Calculations on calcium manganate in Cmcm with r²SCAN yield a maximum local magnetic moment of 2.48 Bohr magnetons, a volume magnetization μ_0M of 0.00 T and an energy of the lowest non-ferromagnetic order relative to the ferromagnetic state of -7 meV per magnetic atom. As measured, CaMnO3 (Pnma) has an ordered moment of 2.6 μB (for Mn).